Computed values

r²SCAN+rVV10 predicts that MoAg3 (#47) has a ΔHf of 0.49 eV/atom. r²SCAN+rVV10 gives YNi2Zn3 (#191) an electronic density of states near the Fermi level (within about 0.2 eV) of 0.600 states/eV per atom. HISS gives Pt2InF8 (#12) (+1% isotropic strain within the (010) plane) a calculated band gap Eg of 0.00 eV. DFT (PBEsol) gives GeSi2 (#141) a lowest ω_opt(Γ) (< 0 if imaginary) of 97.53 1/cm, a mean κ_lat (T = 300 K) of 57.80 W/mK, a κL (⊥ c, 300 K) of 64.71 W/mK and an isotopically pure lattice thermal conductivity κ_pure at 300 K, averaged over x, y and z of 65.93 W/mK. LAK gives Hf3NbC2N2 (#65) (remark: doubtful: it includes the strain energy of another functional's geometry) a ΔHf of -1.35 eV/atom. PET-OMat-S (machine-learned potential) predicts that Mn2CoB2 (#65) has a cell volume per atom of 9.0 Å³ per atom. DFT (PBEsol) predicts that Co2RhAl3 (#65) (remark: without LO-TO splitting) has a highest Γ-point phonon frequency of 388 1/cm. r2SCAN meta-GGA predicts that TaCuGe2 (P4/mmm) has a calculated band gap Eg of 0.00 eV. DFT (PBEsol) gives BaSrMgAs2 (#36) (remark: doubtful) an ε∞ (isotropic average) of 9.294 and a long-wavelength index of refraction (isotropic average) of 3.049. HSE06 hybrid DFT gives Cs4Hg2PAs (#187) (remark: doubtful: it includes the strain energy of another functional's geometry) a ΔHf of -0.14 eV/atom. r²SCAN+D3(BJ) predicts that CdGa2Te4 (#166) (lattice fixed to that of MgGa2Te4) (remark: without LO-TO splitting) has a highest Γ-point phonon frequency of 263 1/cm. In experiments on unstrained CdGa2Te4 (I-4), the highest zone-centre phonon is 234 cm⁻¹ (Raman scattering). r2SCAN meta-GGA gives Cd4SnGeO8 (#12) (+1% isotropic strain within the (010) plane) (remark: without LO-TO splitting) a highest Γ-point phonon frequency of 630 1/cm.